DFT results

crystal & symmetry & case & theory & remark & calculated bandgap energy [eV] & experiment \\
\hline
Rb$_3$SbTe$_4$ & I-43m, No. 217 & - & BEEF-vdW & - & 0.62 & - \\
CrLiCs$_2$H$_6$ & P-3m1, No. 164 & AFM stacking of FM (0001) layers & r2SCAN & - & 3.19 & - \\
RbLiZnTe2 & I-4m2 & on the lattice of KLiZnTe2 & EV93 & - & 2.20 & - \\
Al7PSb6 & I-4m2 & - & HSE06 & - & 1.44 & - \\
Zn$_4$AuAgNi$_6$ & I4/mmm, No. 139 & fixed Pd$_6$AgAuZn$_4$ cell & PBEsol & - & 0.00 & - \\
NiFe & R-3m, No. 166 & - & rMS-RPBEl & - & 0.00 & - \\
TiZr$_2$Se$_3$Te$_3$ & P3m1, No. 156 & external pressure of 3 GPa & MGGAC & - & 0.00 & - \\
NiCo$_3$Ta$_2$Si$_4$ & C222, No. 21 & fixed Hf$_2$Co$_3$NiSi$_4$ cell & HSE06 & - & 0.00 & - \\
BeSe$_2$ & Pa-3, No. 205 & external pressure of 2 GPa & M05 & - & 2.29 & - \\
ordered GaTe$_{0.5}$Se$_{0.5}$ & Ima2, No. 46 & +3% (001) biaxial strain & HSE06 & - & 0.68 & GaTe0.5Se0.5 (alloy, monoclinic, C2/m): band gap = 1.8 eV (nanostructure, photoluminescence) \\
Ga$_5$InTe$_3$Se$_3$ & Cm, No. 8 & - & M06-SX & - & 1.79 & - \\
NiPt$_4$RuSi$_4$ & Amm2, No. 38 & fixed RuPt$_4$NiGe$_4$ cell & HSE12s & - & 0.00 & - \\
GaPd$_6$Ba$_2$As & R-3m, No. 166 & uniaxial strain ∥ [0001]: -1.5%, transverse dimensions constant & r²SCAN+rVV10 & - & 0.00 & - \\
Ni$_5$PdCo$_3$Fe$_3$ & Pmm2, No. 25 & - & r2SCAN & - & 0.00 & - \\
CoPd$_6$Si$_7$ & P4/mmm, No. 123 & - & HSE06 & - & 0.00 & - \\
C12H10CuN12 & P-1 & +0.75% biaxial strain in the (001) plane & PBE0-1/3 & - & 5.73 & - \\
Al$_6$Te$_2$Se$_3$S & P3m1, No. 156 & -2% (0001) biaxial strain & HSEsol & - & 1.21 & - \\
VS2H & R3m & - & r²SCAN+D3(BJ) & - & 1.00 & - \\
UWN4 & P4/mmm & +1.5% biaxial strain in the (001) plane & HSE06 & - & 0.00 & - \\
AlAgY & C2/m, No. 12 & - & HSE12s & - & 0.00 & - \\
Pt$_3$Fe & P4/mmm, No. 123 & - & PBEsol+SOC & - & 0.00 & - \\
LaY2B6 & R-3m & +3% biaxial strain in the (0001) plane & HSE06 & - & 0.00 & - \\
MnCoPtAl & F-43m & - & PBEsol & - & 0.00 & - \\
Mn2CAs2O2 & C2/m & - & r²SCAN+rVV10 & - & 0.00 & - \\
GaFeMn$_2$N & P4/mmm, No. 123 & - & LDA & - & 0.00 & - \\
Al6Se5S & P3m1 & at 1 GPa & LDA & - & 1.05 & - \\
Ni$_3$N & P6$_3$22, No. 182 & +3% (10-10) biaxial strain & PBEsol & - & 0.00 & - \\
Ga$_2$InY$_2$Sb$_5$ & I4mm, No. 107 & - & OFR2 & - & 0.00 & - \\
BiLa$_4$As$_2$Te & P2/m, No. 10 & - & HSE06 & - & 0.00 & - \\
C$_{10}$H$_4$N$_2$S$_2$ & P-1, No. 2 & under biaxial strain of +1% in the (010) plane, other dimensions fixed & DD-r²SCANH & - & 3.78 & - \\
PF3 & Ama2 & - & evGW0@PBEsol & - & 10.40 & - \\
GeSb$_4$Se$_7$ & P-3m1, No. 164 & external pressure of 4 GPa & LAK & doubtful: so small a gap may close between the k-points & 0.05 & - \\